Computed values

## IrGe4As3 (P1)
r2SCAN+rVV10 results
volume: 19.8 Å³ per atom

## InCl (P4/nmm), (221) surface
r2SCAN+rVV10 results
surface energy: 0.27 J/m²

## hexagonal gadolinium oxide
HSE06 results
calculated band gap: 5.58 eV
lab value: Gd2O3 (cubic, Ia-3): band gap = 5.4 eV

## Ti2Ta5W2Hg2B16 (R-3m)
r²SCAN results
formation energy: -0.63 eV per atom

## Na3Mo2TcSnSbAs (P21/m)
a learned potential, on a structure that the potential relaxed and DFT didn't results
volume by a learned potential, on a structure that it relaxed and DFT didn't: 22.16 Å³ per atom
formation energy by a learned potential, on a structure that it relaxed and DFT didn't: -0.197 eV per atom
energy above rivals by a learned potential, on a structure that it relaxed and DFT didn't: 141 meV per atom

## Zr3N4 (C2/m), interstitial He
r²SCAN results
binding energy of one added He atom: -0.64 eV
volume that one added He atom takes up: 1.9 Å³
change of the cell's net moment with one He atom added: 0.00 μB

## LiAlSn2(BO3)4 (R-3)
r²SCAN results
density: 4.55 g/cm³
energy above competing phases: 55 meV/atom
cohesive energy: 5.94 eV/atom

## LiPaO3(021) surface (C2221), alternative slab cut
r2SCAN+rVV10 results
surface energy: 0.80 J/m²

## InSbSe3 (Pnma)
r2SCAN+rVV10 results
shear modulus: 14 GPa
Young's modulus: 37 GPa

## Ti10Ga4Sn3 (Pmma)
r²SCAN results
remark: the magnetic order is undecided
largest atomic moment: 0.60 μB
magnetisation: 0.00 T
size of the spin polarisation at Fermi level: 0.00 %
lead of parallel spins over the best other order: -3 meV per magnetic atom

## calcite-type iron borate
r2SCAN+U results
overpotential of oxygen evolution: 1.10 V
free energy of the step from OH to O: 2.33 eV
free energy of adsorbed OH: 2.05 eV
distance from 1.6 eV of the free energy of the step from OH to O: 0.73 eV

## TeO2 (tellurium dioxide) (P21/c), pH: 7
a Pourbaix diagram (r2SCAN+rVV10, with tabulated energies of ions and oxides) results
driving force to decompose in water at pH 7 and 1.23 V: 0.29 eV per atom
share of its atoms other than O and H that dissolve or leave as gas at pH 7 and 1.23 V: 100 %
volume of the solids with oxygen that it turns into at pH 7 and 1.23 V, over its own: 0.0

## Ru2Ga2Ge (I4mm)
r²SCAN results
formation energy: -0.31 eV per atom

## LiGdHg6Cd4Te4Se8(010) surface (P1)
r2SCAN+rVV10 results
surface energy: 0.30 J/m²

## AgMnPd14S16 (C2)
r²SCAN results
volume: 17.8 Å³ per atom

## Na2Ti5O10 (Cmcm)
r²SCAN results
remark: the magnetic order is undecided
largest atomic moment: 0.40 μB
magnetisation: 0.00 T
size of the spin polarisation at Fermi level: 0.00 %
lead of parallel spins over the best other order: 0.0 meV per magnetic atom

## TbRu2Si2 (I4/mmm), (001) surface
RPBE results
adsorption energy of H by RPBE: -0.13 eV
adsorption energy of S by RPBE: -2.05 eV
adsorption energy of H less that of S by RPBE: 1.92 eV

## Hf2Zr5B4N4 (R-3m), (01-18) surface
r²SCAN results
surface energy: 2.22 J/m²

## Cs2Zr27Bi18N18 (P3m1)
r²SCAN results
formation energy: -1.19 eV per atom

## Sc2ZrTi2N5 (R-3m)
r²SCAN results
shear modulus: 183 GPa
Young's modulus: 441 GPa

## MoS3 (molybdenum trisulfide) (P21/m), (20-1) facet
r2SCAN+rVV10 results
surface energy: 0.23 J/m²

## ordered Mg0.75Zn0.25O (Pmmm)
r²SCAN results
shear modulus: 116 GPa
Young's modulus: 284 GPa

## SrAgAsS3 (P213)
r²SCAN results
density: 3.55 g/cm³
energy above competing phases: -9 meV/atom
cohesive energy: 3.69 eV/atom

## AlHfSbO6 (P42nm)
r²SCAN results
density: 7.10 g/cm³
energy above competing phases: 44 meV/atom
cohesive energy: 6.05 eV/atom